DFT results

Calculations on LuSc2ZnN in No. 123 with hybrid DFT (HSE06) (remark: without LO-TO splitting) yield a top zone-centre optical mode of 458 cm⁻¹.
Calculations on Na2HgSnSe4 in No. 121 with DFT-PBEsol (remark: without LO-TO splitting) yield a top zone-centre optical mode of 237 cm⁻¹.
With PET-OMAD-S (machine-learned potential), we obtain for TaNbN in No. 8 (remark: without LO-TO splitting) a top zone-centre optical mode of 595 cm⁻¹.
With hybrid DFT (HSE06), we obtain for Ta2W3Nb2 in No. 166 (remark: without LO-TO splitting) a top zone-centre optical mode of 238 cm⁻¹.
Calculations on MgGeO3 in Pbca (-0.75% biaxial strain in the (001) plane) with DFT-PBEsol (remark: without LO-TO splitting) yield a top zone-centre optical mode of 895 cm⁻¹. Experimentally, unstrained MgGeO3 (Pbca) has a highest zone-centre phonon of 903 cm⁻¹ (powder, micro-Raman spectroscopy).
Calculations on CaCe2O4 in No. 227 with MACE-MPA-0+D3(BJ) (machine-learned potential) (remark: without LO-TO splitting) yield a top zone-centre optical mode of 392 cm⁻¹.
With DFT-PBEsol, we obtain for InGa2Al2P5 in No. 119 (under biaxial strain of -1.5% in the (001) plane) (remark: without LO-TO splitting) a top zone-centre optical mode of 458 cm⁻¹.
Calculations on Ti3MoRh2 in No. 164 with MACE-MPA-0 (machine-learned potential) (remark: without LO-TO splitting) yield a top zone-centre optical mode of 249 cm⁻¹.
Calculations on InAlO3 in No. 161 (under biaxial strain of -1.5% in the (0001) plane) with DFT-PBEsol (remark: without LO-TO splitting) yield a top zone-centre optical mode of 696 cm⁻¹.
With MACE-MPA-0 (machine-learned potential), we obtain for Re5Fe3 in Cmmm (remark: without LO-TO splitting) a top zone-centre optical mode of 202 cm⁻¹.
Calculations on InGa3P2Sb2 in No. 35 with MACE-MPA-0 (machine-learned potential) (remark: without LO-TO splitting) yield a top zone-centre optical mode of 321 cm⁻¹.
Calculations on Zr2NiSi3 in No. 194 with SevenNet-0 (machine-learned potential) (remark: without LO-TO splitting) yield a top zone-centre optical mode of 353 cm⁻¹.